Computed values

We ran DFT-PBEsol on SnGe₃Se₈ (C2, #5) and found that its V/N is 27.9 Å³/atom.
We ran DFT-PBEsol on GaAlSb₂ (R3m, #160) (at a pressure of 2 GPa) and found that its V/N is 27.9 Å³/atom.
When CsAuTeSe₂ (C2/c, #15) is calculated with DFT-r2SCAN, the V/N is 35.4 Å³/atom.
When ZnGa₂SeS₃ (Cm, #8) is calculated with PET-OMat-S+D3(BJ) (machine-learned potential), the V/N is 21.2 Å³/atom.
When CoGe₂ (Cmce, #64) (-1.5% (001) biaxial strain) is calculated with DFT-HSE06, the V/N is 13.6 Å³/atom.
When Na₂CuAs (Cmcm, #63) is calculated with optB88-vdW, the V/N is 21.2 Å³/atom.
We ran rev-vdW-DF2 on VS (Pnma, #62) and found that its V/N is 13.4 Å³/atom. Experiment gives it a volume of 14.11 Å³/atom (diffraction).
When HgPb₃S₃Se (Pmmm, #47) is calculated with DFT-PBEsol, the V/N is 25.0 Å³/atom.
When BaTe (Pm-3m) (at 6 GPa) is calculated with PET-MAD-S 1.6 (machine-learned potential), the V/N is 33.2 Å³/atom. In the lab, BaTe (Fm-3m) at ambient pressure shows a volume of 42.62 Å³/atom (diffraction).
We ran MACE-MPA-0 (machine-learned potential) on MgHg₃RhNi (C2/m, #12) and found that its V/N is 20.9 Å³/atom.
When Co₃Si (Pm-3m, #221) (+1.5% (111) biaxial strain) is calculated with AM05, the V/N is 10.3 Å³/atom.
We ran DFT-r2SCAN on Rb2IBrF2 (Cmcm) and found that its V/N is 28.5 Å³/atom.